First-principles data

According to GGA-PBE, Ta2NbN3 (space group P-6) (-3.6% biaxial strain in the (0001) plane) has an average volume per atom of 11 Å³/atom.
In experiments on PdTe2 (P-3m1) at ambient pressure, the volume is 23.90 Å³/atom (113 K, diffraction). According to GGA-PBEsol, PdTe2 (space group Pa-3) (at 2 GPa) has an average volume per atom of 23 Å³/atom.
Experiment gives GaN (P63mc) a volume of 11.52 Å³/atom (diffraction). According to TPSS, zinc-blende GaN (remark: doubtful: the cell isn't fully relaxed) has an average volume per atom of 12 Å³/atom.
According to GGA-PBEsol, ScAgZr2O6 (space group I-42m) has an average volume per atom of 12 Å³/atom.
At the GGA-PBEsol level, ScTiBiAlO6 (space group R3) (+1.6% biaxial strain in the (0001) plane) shows an average volume per atom of 12 Å³/atom.
At the PET-MAD-S 1.6 (machine-learned potential) level, TaNbP2 (space group Imm2) (+0.75% uniaxial strain along [010]) shows an average volume per atom of 16 Å³/atom.
At the r2SCAN+D3(BJ) level, 2H-SnS2 (space group P-3m1) (+0.5% uniaxial strain along [1-100]) shows an average volume per atom of 23 Å³/atom.
At the RPBE level, TaWMo2P4 (space group Pmm2) (-0.8% biaxial strain in the (001) plane) shows an average volume per atom of 15 Å³/atom.
At the r²SCAN level, ZrHf2TaSi8 (space group C222) shows an average volume per atom of 16 Å³/atom.
At the GGA-PBEsol level, Ge2Bi2Te5 (space group Cm) shows an average volume per atom of 31 Å³/atom.
At the PET-OMat-S (machine-learned potential) level, Ti2TaNbO8 (space group Pm) (+1.6% biaxial strain in the (100) plane) shows an average volume per atom of 12 Å³/atom.
According to GGA-PBE, Cs4MnNi3F12 (space group R-3m) has an average volume per atom of 17 Å³/atom.
Measurements on InN (P63mc) find a volume of 15.39 Å³/atom (diffraction). At the rSCAN level, InN (space group F-43m) shows an average volume per atom of 16 Å³/atom.
According to GGA-PBEsol, FeCoB2 (space group I-4m2) has an average volume per atom of 8 Å³/atom.
Experiment gives unstrained Cs2SnI6 (Fm-3m) a volume of 43.67 Å³/atom (293 K, diffraction). According to PET-OMat-S (machine-learned potential), Cs2SnI6 double perovskite (-2% uniaxial strain along [111]) has an average volume per atom of 48 Å³/atom.
Experimentally, VN (Fm-3m) at ambient pressure has a volume of 8.79 Å³/atom (diffraction). At the GFN1-xTB (tight binding) level, VN (space group Fm-3m) (at 9 GPa) shows an average volume per atom of 8 Å³/atom.